When ReB2-type tungsten diboride is calculated with PET-OMAD-S (machine-learned potential), the V/N is 9.4 Å³/atom. In the lab, WB2 (P6/mmm) shows a volume of 8.03 Å³/atom (diffraction).
When MgZnTi2O6 (space group R3) (-0.5% biaxial strain in the (0001) plane) is calculated with GGA-PBE, the cell length a is 5.083 Å, the c lattice constant is 14.11 Å, the theoretical density is 4.439 g/cc, the average nearest-neighbour interatomic distance is 1.913 Å, the shortest Zn–neighbor distance in the first coordination shell is 2.039 Å and the maximum distance from Zn to its first-shell neighbors is 2.257 Å.
When 2H-CuScO2 (space group P63/mmc) is calculated with PET-OMat-S (machine-learned potential), the V/N is 13.1 Å³/atom. When it is measured, the volume is 12.79 Å³/atom (300 K, diffraction).
We ran GGA-PBEsol on carbon (space group Fd-3m, cubic) and found that its computed smallest direct gap is 5.572 eV. In experiments on it, the smallest direct gap is 7.3 eV (diamond, 298 K).